HgV2(P2O7)2 (P-1): calculated and measured properties

Volume. Experiment gives 12.29 Å³/atom (diffraction). Calculations give 12.42 Å³/atom with r²SCAN+U, 13.12 Å³/atom with PBE+U, 12.94 Å³/atom with GGA-PBE, 12.3 Å³/atom with r²SCAN and 13.12 Å³/atom with SevenNet-l3i5 (machine-learned potential).